At the r2SCAN level, monoclinic Cd5ZnSSe5 (Cm) (uniaxial strain ε = +2.4% along [010]) shows an atomic volume of 27 Å³/atom.
In the lab, ZnGeN2 (Pna21) shows a volume of 11.40 Å³/atom (diffraction). At the RPBE+U level, rhombohedral ZnGeN2 (R3m) shows an atomic volume of 12 Å³/atom.
In the lab, BaCl2 (Pnma) shows a volume of 29.24 Å³/atom (diffraction). According to PET-OMAD-S (machine-learned potential), orthorhombic BaCl2 (Pnma) has an atomic volume of 28 Å³/atom.
At the PET-OMat-S (machine-learned potential) level, cubic Au2Ge (Fd-3m) shows an atomic volume of 20 Å³/atom.
According to LDA, rhombohedral IrCo (R-3m) (uniaxial strain ε = +1.2% along [11-20]) has an atomic volume of 12 Å³/atom.
According to MACE-MPA-0 (machine-learned potential), monoclinic ZrWMo2N4 (P2/m) has an atomic volume of 11 Å³/atom.
At the MACE-MPA-0 (machine-learned potential) level, rhombohedral Pb4S3Se (R-3m) shows an atomic volume of 28 Å³/atom.
When C (Fd-3m) is measured, the volume is 5.67 Å³/atom (323 K, diffraction). According to LDA, cubic diamond (C) has an atomic volume of 6 Å³/atom.
According to PBE, monoclinic In2Ga3AlN6 (Cm) (ε_biax = +1.2% in the (100) plane) has an atomic volume of 13 Å³/atom.
At the CHGNet 0.3.0 (machine-learned potential) level, hexagonal Mn3Fe3Ge2 (P-6m2) shows an atomic volume of 12 Å³/atom.
According to optB88-vdW, hexagonal TaWS4 (P-6m2) has an atomic volume of 19 Å³/atom.
At the r2SCAN level, cubic Nb4C3N (Pm-3m) shows an atomic volume of 11 Å³/atom.